Computed values

[PBEsol+D3(BJ)] Mg2SnGeO6 (R3), +4.5% shear strain between [1-100] and [0001]: calculated lowest direct bandgap = 3.428 eV
[PET-MAD-S 1.6 (machine-learned potential)] ScGaSe2Te (R3m) (remark: doubtful: it includes the strain energy of another functional's geometry): formation energy per atom = -1.08 eV/atom
[PBE] PtSe2, two-dimensional crystal: valence band maximum below the vacuum level = 5.73 eV
[r2SCAN] α-cristobalite-type CO2 (P41212), at 9 GPa: volume = 7.1 Å3/atom [expt.: CO2 (Pa-3) at ambient pressure: volume = 14.82 Å³/atom (150 K, diffraction)]
[rigid-ion Morse (force field)] CaZn2O3 (P3m1) (remark: without LO-TO splitting): highest Γ-point phonon frequency = 697 1/cm
[r2SCAN+D3(BJ)] Bi5Sb3Se12 (Pm), +3.6% shear strain between [100] and [010]: avg. NN distance rNN = 2.722 Å, shortest Se–X distance (X in the first shell) = 2.613 Å, maximum first-shell bond length around selenium = 3.272 Å
[revPBE] Nb (Im-3m): bulk modulus B0 = 163 GPa [expt.: bulk modulus = 170 GPa (polycrystal, 293 K)]
[PBE] MgMn2O4 (Cmc21): mass density = 4.804 g cm⁻³, avg. NN distance rNN = 1.943 Å, lattice constant a = 3.003 Å, lattice constant b = 9.715 Å, c lattice constant = 9.392 Å, average distance from the Mn site to its 6 nearest neighbors = 2.033 Å